crystal  space group  lab value  theory  average volume per atom [Å3/atom]
FeO$_3$  #221  -  r2SCAN  11.8
Fe$_2$Ga$_3$  #164  -  r2SCAN  14.7
Rb2SrBeH6  P21/m  -  r2SCAN  17.0
WMnB  #69  -  r2SCAN  11.4
Be$_8$Ni$_9$Cr$_{13}$Sn$_2$O$_{40}$  #2  -  r2SCAN  9.6
Ba$_2$SnMo$_2$N$_4$  #2  -  r2SCAN  21.1
SrSc$_2$SiO$_6$  #2  -  r2SCAN  12.8
Zr$_2$TiN$_4$  #11  -  r2SCAN  11.1
Ho$_2$Fe$_2$Si$_2$C  #12  -  r2SCAN  15.4
Be$_2$SiO$_4$  #122  Be2SiO4 (R-3): volume = 8.82 Å³/atom (diffraction)  r2SCAN  8.1
LaNbSn$_2$  #63  -  r2SCAN  27.3
MnVSiO$_4$  #62  -  r2SCAN+U  11.4
Ag$_3$InHfO$_5$  #157  -  r2SCAN  14.9
LaMo$_3$N$_5$  #28  -  r2SCAN  12.3
Mn$_3$Co$_2$Ge$_5$  #47  -  r2SCAN  14.3
MnSr3AsF5  P63mc, hexagonal  -  r2SCAN+U  18.5